DFT results

When ZrTiCl8 in P2 (+1.5% biaxial strain in the (001) plane) is calculated with CHGNet 0.3.0+D3(BJ) (machine-learned potential), the strain energy is 1.070 meV/atom and the avg. in-plane stress (+ = tension) is 0.440 GPa.
We ran revPBE on In in Fm-3m (remark: doubtful) and found that its average electron speed at the Fermi level is 13.38 10⁵ m/s.
We ran MS2 on TaWS2Se2 in C2/m and found that its theoretical energy gap is 0.00 eV.
When TaPt3 in Pmmn (ε_biax = -3% in the (001) plane, all other strains zero) is calculated with r2SCAN, the near-Fermi-level density of states (DOS, window half-width ≈ 0.2 eV) is 0.499 states/eV per atom, the strain energy is 63.48 meV/atom and the avg. in-plane stress (+ = tension) is -23.51 GPa.
As measured, BaSnO3 (Pm-3m) has a band gap of 3.1 eV (perovskite). We ran GW (G₀W₀@PBE) on cubic BaSnO3 and found that its theoretical energy gap is 1.31 eV.
We ran PBE on VPtNi in Imm2 (biaxial ε_∥ = -3.6%, (010) plane) and found that its near-Fermi-level density of states (DOS, window half-width ≈ 0.2 eV) is 0.774 states/eV per atom, its average electron speed at the Fermi level is 3.936 10⁵ m/s, its strain energy is 30.09 meV/atom and its avg. in-plane stress (+ = tension) is -11.15 GPa.
We ran LDA on InAlMgO4 in R3m (+1.5% shear, axes [11-20] and [0001]) and found that its strain energy is 0.534 meV/atom and its shearing stress (τ) is 1.035 GPa.
We ran PBEsol on Ti2Mo2CN3 in Imm2 and found that its maximum distance from N to its first-shell neighbors is 2.196 Å.
When InGa2AlO6 in Cm (+1.6% biaxial strain in the (001) plane, other dimensions held) is calculated with PBE, the conduction-band effective mass is 0.25 m_e.
When a two-dimensional crystal of V2FeO6 is calculated with HSE06, the largest local magnetic moment (spin contribution) is 1.124 μB.
We ran PET-OMat-S (machine-learned potential) on MgZn2Te3 in P3m1 (biaxial ε_∥ = -1.6%, (11-20) plane) and found that its strain energy is 3.438 meV/atom and its avg. in-plane stress (+ = tension) is -1.111 GPa.
We ran LDA on Ru2AsSi in Fm-3m and found that its ΔH_f is -0.26 eV per atom.
When AlB3N4 in Amm2 (at 0.5 GPa) is calculated with rVV10, the V/N is 10.1 Å³ per atom.
Measurements on SrZrO3 (Pnma) find a volume of 13.79 Å³/atom (diffraction). When cubic SrZrO3 in Pm-3m is calculated with vdW-DF-C09, the V/N is 14.2 Å³ per atom.
We ran HSE06 on PbZnTe2 in P-4m2 (constrained to the CdZnTe2 lattice) and found that its theoretical energy gap is 0.29 eV.
In the lab, LiTiS2 (P-3m1) shows a = 3.455, c = 6.195 Å. We ran PBEsol on 1T-LiTiS2 in P-3m1 and found that its unit-cell edge length a is 3.388 Å, its c-axis lattice parameter is 6.180 Å, its crystal density is 3.215 g/cm³ and its mean NN distance is 2.469 Å.
We ran PBE on a sheet of Sb2SeTe2 (+0.75% biaxial strain in its plane) (remark: doubtful) and found that its electron affinity χ is 4.69 eV.
When In3GaAl2N6 in P3m1 (+0.75% [1-100] uniaxial strain) is calculated with PBEsol, the conduction-band effective mass is 0.11 m_e.
We ran PBEsol on rock-salt LaTe and found that its near-Fermi-level density of states (DOS, window half-width ≈ 0.2 eV) is 0.672 states/eV per atom, its average electron speed at the Fermi level is 6.647 10⁵ m/s, its isotropic shear modulus μ (Hill approximation) is 23.51 GPa, its Young's modulus E in the Hill approximation is 62.67 GPa, its C11 is 162.2 GPa and its C12 is 12.57 GPa.
When MgAg6Cl8 in Fm-3m (biaxial ε_∥ = -1.6%, (110) plane) is calculated with PBEsol, the theoretical smallest direct gap is 0.925 eV.
We ran HSE06@PBE on SiGe5N8 in Pm (+0.75% [001] uniaxial strain) and found that its theoretical smallest direct gap is 3.971 eV.
When AlPt in R-3m is calculated with r2SCAN, the V/N is 14.8 Å³ per atom.
When GeSi2N4 in R3m (-3% [0001] uniaxial strain) is calculated with revTPSS, the theoretical energy gap is 2.39 eV.
When B2NP in R3m is calculated with PBE, the conduction-band effective mass is 0.41 m_e.